Calculated properties

r2SCAN+U gives ordered NaW₀.₅Mo₀.₅O₃ (P2₁/c, #14) a hole eff. mass (3° from ab-plane normal) of 1.7 mₑ, a hole eff. mass (3° from a) of 3.1 mₑ and an effective hole mass parallel to b of 3.3 mₑ.
r2SCAN+rVV10 gives C₁₂H₁₂CuN₁₂ (C2/c, #15) a formation energy per atom of 0.12 eV/atom.
r2SCAN gives In₂ZnAu₂ (Pmmn, #59) an average partial charge on gold by Bader partitioning of -0.91 e, an average partial charge on zinc by Bader partitioning of 0.51 e and an average partial charge on indium by Bader partitioning of 0.65 e.
r2SCAN+rVV10 gives C₇H₆CuIN₄ (P1̄, #2) a volume of 11.5 Å^3/atom. Experiment gives it a volume of 12.39 Å³/atom (293 K, diffraction).